Computed values

Sr7In3N2 (Cmmm)
functional: r2SCAN
volume: 30 Å³/atom

Sc₃Hf₂Si₄ (Pnma)
functional: r2SCAN
volume: 18 Å³/atom

Sb₂O₂Se (I4/mmm)
functional: r2SCAN+rVV10
volume: 17 Å³/atom

Zr₅Ga₆ (Cmmm)
functional: r2SCAN
volume: 19 Å³/atom

NiAuBi₂ (P3̄m1)
functional: r2SCAN+rVV10
volume: 22 Å³/atom

PbTiTeO6 (P-31c)
functional: r2SCAN
volume: 14 Å³/atom

TiWNi₆ (Pmm2)
functional: r2SCAN
volume: 12 Å³/atom

Ra2CaOsO6 (Fm-3m)
functional: r2SCAN
volume: 15 Å³/atom

SrGe26Te27 (Fm-3m)
functional: HSEsol
volume: 26 Å³/atom

V₂Al (Fmmm)
functional: r2SCAN
volume: 14 Å³/atom

Sc₂OsIr (Fm3̄m)
functional: PBEsol
volume: 16 Å³/atom

CdGe₂O₅ (P1̄)
functional: r2SCAN
volume: 11 Å³/atom

BaPdAl (Pbcm)
functional: r2SCAN
volume: 25 Å³/atom

PrTaO₄ (I4₁/amd)
functional: r2SCAN
volume: 16 Å³/atom

Mo₂TeSe₃ (P3m1)
functional: HSE06+D3
volume: 20 Å³/atom

GdRh3B (Pm-3m)
functional: r2SCAN+rVV10
volume: 15 Å³/atom
expt.: volume = 14.64 Å³/atom (diffraction)